Simulation summary

LuPt2Si2 in #69 by r²SCAN -> magnetic moment per atom 0.00 μ_B/atom
Zr2CuGa5 in #139 by r²SCAN -> theoretical energy gap 0.00 eV
orthorhombic iridium monosilicide by r²SCAN -> mean atomic volume 14.1 Å3/atom; vs experiment: volume = 13.99 Å³/atom (diffraction)
CaBe2Sb2 in #164 by r2SCAN+rVV10 -> mean atomic volume 21.9 Å3/atom
hcp yttrium in #194 by PBE -> density 4.49 g/cm3, energy above the convex hull of competing phases 0 meV/atom, cohesive energy (E_coh) 4.19 eV atom⁻¹, Fermi-level density of states 1.93 per eV per atom; vs experiment: density = 4.472 g/cm³ (hcp), cohesive energy = 424.7 kJ/mol (enthalpy of sublimation)
half-Heusler MgCuSb(110) surface in #216 by r²SCAN -> surface energy per unit area 0.83 J/m^2
+2% strained Pt3Sn/Re(0001) surface at 250 °C by VASP (RPBE) -> minimum exchange energy with the second layer 1.11 eV, E_ads,CO -0.776 eV, CO–metal stretching vibration frequency in the atop geometry 430 cm^-1, ν(C–O) of atop CO 2058 cm^-1
Cs2Mg2(SO4)3 in P213 by r²SCAN -> mean atomic volume 13.7 Å3/atom
CaRh3B2 in P6/mmm by r²SCAN -> magnetic moment per atom 0.00 μ_B/atom
BAs doped to 10^18.45 cm⁻³ with beryllium and grown at 900 °C with the anion chemical potential a fraction 1 of the way from the anion-poor to the anion-rich limit by VASP (PBEsol with hybrid band edges) -> log10 of the hole concentration in cm⁻³ 18.31, chemical potential excess over saturation -0.368 eV
CuIn2Se3Br in Cm by r²SCAN -> magnetic moment per atom 0.00 μ_B/atom
CaMg2As2 in #164 by r²SCAN -> density 3.40 g/cm3; vs experiment: density = 3.4 g/cm³ (Al2CaSi2 type, X-ray density)
CrB-type ThIr by r²SCAN -> magnetic moment per atom 0.00 μ_B/atom
Heusler Ni2MnSn by r²SCAN -> maximum magnetic moment on an individual atom 3.84 Bohr magnetons, volume magnetization μ_0M 0.95 T, magnitude of the spin polarisation of the Fermi-level density of states 22 %, energy by which FM order is favored over the best competing order 83 meV per magnetic atom; vs experiment: saturation magnetisation = 0.754 T (full Heusler, approximate value)
TON-type SiO2 at 313 K and 8 bar, 10% CF4 in N2, emptied to 0.02 bar by VASP (rev-vdW-DF2) -> working capacity 0.369 mmol/g
tetragonal pentatantalum trisilicide(101) surface by r2SCAN+rVV10 -> surface energy per unit area 3.11 J/m^2
ZrSnW2S6 in #176 by r²SCAN -> heat of formation -0.97 eV atom⁻¹
Ni4SnGe3 in #11, C_i by r²SCAN -> binding energy for single-C insertion -2.87 eV, partial atomic volume of a single added C atom 16.1 Å3, ΔM_tot of the cell on adding one C atom 0.00 Bohr magnetons
AlSb doped to 10^20.7 cm⁻³ with germanium and grown at 900 °C with the anion chemical potential a fraction 0 of the way from the anion-poor to the anion-rich limit by our DFT code (r2SCAN) (remark: in holes, at the solubility limit) -> log10 of the maximum achievable doping in cm⁻³ 20.43
rock-salt europium monoxide by r²SCAN -> heat of formation -3.03 eV atom⁻¹; vs experiment: formation enthalpy = -592 kJ/mol (298 K)
Sr3Be4N4Te in #140 by r²SCAN -> magnetic moment per atom 0.00 μ_B/atom
NbWSeS3 in Pm by optB86b-vdW -> mean atomic volume 19.2 Å3/atom
RaNpN2 in #166 by r²SCAN -> mean atomic volume 18.6 Å3/atom
HfZn(100) surface in #221 by RPBE -> chlorine adsorption energy calculated with the RPBE functional -2.69 eV, adsorption energy of OH calculated with the RPBE functional -2.25 eV, RPBE-calculated ΔE_ads(Cl) − ΔE_ads(OH) -0.44 eV
Ti5NiSb2 in #140 by r²SCAN -> density 6.51 g/cm3, energy above the convex hull of competing phases 15 meV/atom, cohesive energy (E_coh) 4.65 eV atom⁻¹, Fermi-level density of states 0.90 per eV per atom
Mg(ClO4)2·4H2O in #12 by a hybrid's calculation of manganese's light (HSE06 ΔSCF on r2SCAN+U's structure, scaled to measurement) -> luminescence energy of divalent manganese 1.40 eV
Hf4HgC3Bi2 in #164 by r2SCAN+rVV10 -> magnetic moment per atom 0.00 μ_B/atom
beta-BaCu4S3 by HSE06 -> theoretical direct band gap 1.20 eV
LaMgAl4 in #216 by r²SCAN -> magnetic moment per atom 0.00 μ_B/atom
Rb4Au7Sn2(0001) surface in #166 by PBE -> electron work function 2.61 eV
Si in Ge(001) (strain −3%, Δμ_Sb = −0.45 eV) by r²SCAN -> specific surface energy 0.711 J/m^2, mean value of the surface stress -0.144 N/m, distance in Δμ to the closest phase boundary 0.33 eV, energy of segregation 0.0420 eV
Rb2ZnO2 in #72 by r²SCAN -> density 4.73 g/cm3, energy above the convex hull of competing phases 8 meV/atom, cohesive energy (E_coh) 3.15 eV atom⁻¹